First-principles data

Calculations on LiNaTe (P4/nmm, no. 129) with DFT-PBE yield a volume per atom of 25.3 Å³ per atom. In experiments on LiNaTe (Pnma), the volume is 25.07 Å³/atom (diffraction).

With DFT-PBE, we obtain for SnAuNi2 (Fm-3m, no. 225) a volume per atom of 14.9 Å³ per atom.

Calculations on ordered SnZr0.5Ti0.5O3 (Pmm2, no. 25) with SevenNet-l3i5 (machine-learned potential) yield a min. optical phonon freq. at Γ (imag. as negative) of -115.7 cm^-1.

With PET-OMat-S (machine-learned potential), we obtain for TiZr2C (P63/mmc, no. 194) (biaxial ε_∥ = -0.8%, (0001) plane) a volume per atom of 17.3 Å³ per atom.

Calculations on BaSr2Ti3O9 (P-3m1) (+0.75% biaxial strain in the (0001) plane) with DFT-HSE06 yield a calculated band gap of 3.18 eV.

With DFT-PBEsol, we obtain for SnPbSSe (Pmm2, no. 25) (ε = -4.5% along [001], all other strain components zero) a calculated band gap of 0.00 eV.

With PBE+D3, we obtain for ordered KAgSe0.5Te0.5 (P4mm, no. 99) (remark: doubtful) a directionally averaged hole effective mass (harmonic mean) of 0.357 m_e.

Calculations on A15 trichromium silicide with DFT-PBE yield a volume per atom of 11.4 Å³ per atom. Experiment gives it a volume of 11.81 Å³/atom (diffraction).

Calculations on NiAs-type MnSe (P63/mmc) (+2% biaxial strain in the (0001) plane) with SevenNet-l3i5 (machine-learned potential) (remark: without LO-TO splitting) yield a highest Γ-point phonon frequency of 208 cm^-1.

Calculations on AlInCdO4 (R3m, no. 160) (biaxial ε_∥ = +1.5%, (0001) plane) with LAK yield a strain-induced change in total energy of 3.641 meV/atom and an average in-plane stress (σ_xx + σ_yy)/2 (tensile > 0) of 3.308 GPa.

Calculations on InBNP (R3m, no. 160) with PET-MAD-S 1.6 (machine-learned potential) yield a volume per atom of 13.8 Å³ per atom.

With WC, we obtain for ordered W0.5Mo0.5 (Cmmm, no. 65) (remark: doubtful: it includes the strain energy of another functional's geometry) a relative energy vs. the Cmm2 polymorph of -2.76 meV/atom.

Calculations on Ag4BN2Cl (P4/mmm, no. 123) with DFT-PBEsol yield a volume per atom of 15.5 Å³ per atom.

Calculations on Cu3TaTe4 (P-43m) with DFT-PBE yield a volume per atom of 27.2 Å³ per atom.

Calculations on zincblende Si0.5Sn0.5 (ε = +2% along [111], all other strain components zero) with DFT-PBE yield a min. optical phonon freq. at Γ (imag. as negative) of 322.8 cm^-1.

With MACE-MPA-0 (machine-learned potential), we obtain for ZrTi3Se8 (P-4m2) (-2% biaxial strain in the (100) plane) a volume per atom of 24.0 Å³ per atom.